According to DFT (r2SCAN), β-MoO₄Zn (+1.5% [001] uniaxial strain) (remark: without LO-TO splitting) has a highest zone-center phonon frequency of 878 cm⁻¹. As measured, unstrained MoO4Zn (P2/c) has a highest zone-centre phonon of 878 cm⁻¹ (powder, FT-Raman).

At the DFT-PBEsol level, Pb₃Se₂Sn₂Te₃ (space group R3m) (remark: without LO-TO splitting) shows a highest zone-center phonon frequency of 140 cm⁻¹.

According to DFT-PBEsol, Cl₆K₂S (space group Fm3̄m) (remark: without LO-TO splitting) has a highest zone-center phonon frequency of 357 cm⁻¹.

According to DFT-PBEsol, PtS (space group P4₂/m) (ε_biax = +0.75% in the (001) plane) (remark: without LO-TO splitting) has a highest zone-center phonon frequency of 446 cm⁻¹.